A (11-20)-oriented surface of GaP [#166] (7.8 Å slab) was studied in PBE+D3(BJ), where its valence band maximum below the vacuum level equals 5.15 eV. In experiments on GaP (F-43m), the ionisation energy is 6.01 eV.
A (110)-oriented surface of GeSiO<sub>4</sub> [#20] (15.2 Å slab) was studied in r2SCAN meta-GGA, where its valence band maximum below the vacuum level equals 8.66 eV.
Within DFT (PBEsol), a (11-20)-oriented surface of ScZnInO<sub>4</sub> [#160] (6.8 Å slab) is found to have a valence band maximum below the vacuum level of 5.48 eV.
Within DFT (PBE), a (110)-oriented surface of InAlAsSb [#17] (8.8 Å slab) is found to have a valence band maximum below the vacuum level of 4.91 eV.
Within HSE06@PBE, a sheet of GaS [R-3m] (3 layers) is found to have a valence band maximum below the vacuum level of 6.27 eV. When GaS (P63/mmc) is measured, the ionisation energy is 6.5 eV.
Within DFT-LDA, a nanosheet of MoSSe [#186] (layer number N = 1) (remark: doubtful) is found to have a valence band maximum below the vacuum level of 6.25 eV.
Within DFT-LDA, a (11-20)-oriented surface of GaAlSb<sub>2</sub> [#160] (8.8 Å slab) is found to have a valence band maximum below the vacuum level of 4.85 eV.
A (010)-oriented surface of GeSe<sub>2</sub> [#43] (22.1 Å slab) was studied in PW91, where its valence band maximum below the vacuum level equals 5.78 eV.
Within optB88-vdW, a (100)-oriented surface of stishovite (SiO<sub>2</sub>) [#136] (6.4 Å slab) is found to have a valence band maximum below the vacuum level of 8.92 eV. Experiment gives SiO2 (amorphous) an ionisation energy of 9.4 eV.
The (11-20) surface of Na3Cl2Br [P-6m2] (4.0 Å film) was studied in PBEsol+D3, where its valence band maximum below the vacuum level equals 6.51 eV.
A (001)-oriented surface of scheelite-type PbWO<sub>4</sub> (11.9 Å slab) was studied in WC, where its valence band maximum below the vacuum level equals 6.98 eV.
The (010) surface of GeSc2SeTe3 [Imm2] (8.7 Å film) was studied in DFT-LDA, where its valence band maximum below the vacuum level equals 4.72 eV.
A neutral S<sub>Te</sub> center (next to 3 Sb) in a sheet of GeSb<sub>2</sub>S<sub>2</sub>Te<sub>2</sub> (28 atoms per supercell) was studied in HSE06@PBE (remark: doubtful), where its valence band maximum below the vacuum level equals 5.07 eV.
A (010)-oriented surface of Pb<sub>3</sub>Se<sub>2</sub>Te [#15] (19.8 Å slab) was studied in AM05, where its valence band maximum below the vacuum level equals 4.55 eV.
Within PBE+D3, the (111) surface of diamond-cubic Ge [Fd-3m] (9.8 Å film, hydrogen-capped) is found to have a valence band maximum below the vacuum level of 4.46 eV.
Within PBE+D4, a (100)-oriented surface of beta-Ga<sub>2</sub>O<sub>3</sub> [#12] (17.9 Å slab) is found to have a valence band maximum below the vacuum level of 7.02 eV.
Within PBE+D3(BJ), a nanosheet of As<sub>4</sub>P<sub>3</sub>Br<sub>3</sub> [#8] (layer number N = 1) (remark: doubtful) is found to have a valence band maximum below the vacuum level of 5.32 eV.
Within r2SCAN+D3(BJ), a nanosheet of romarchite (SnO) (N = 2 layers) is found to have a valence band maximum below the vacuum level of 4.70 eV. Experimentally, SnO (P4/nmm) has an ionisation energy of 4.65 eV (film, p-type, measured in air, photoelectron spectroscopy in air).
Within BLYP, a (11-20)-oriented surface of GeS [#160] (5.6 Å slab) is found to have a valence band maximum below the vacuum level of 4.38 eV. Measurements on GeS (orthorhombic layered, Pnma) find an ionisation energy of 5.74 eV (XPS).
A (11-20)-oriented surface of MgPbSSe [#160] (8.1 Å slab) was studied in revPBE, where its valence band maximum below the vacuum level equals 5.08 eV.
A (001)-oriented surface of θ-Al<sub>2</sub>O<sub>3</sub> (10.9 Å slab) was studied in r2SCAN+D4, where its valence band maximum below the vacuum level equals 6.90 eV.
A (10-10)-oriented surface of lonsdaleite Si (13.3 Å layer with hydrogen surface passivation) was studied in HSEsol, where its valence band maximum below the vacuum level equals 4.92 eV.
The (010) surface of GeSi5 [Imm2] (11.6 Å film, hydrogen-capped) was studied in PBE0@PBE, where its valence band maximum below the vacuum level equals 5.25 eV.
A (110)-oriented surface of thortveitite-type Mg<sub>2</sub>As<sub>2</sub>O<sub>7</sub> [#12] (10.3 Å slab) was studied in HSE06@PBE, where its valence band maximum below the vacuum level equals 9.07 eV.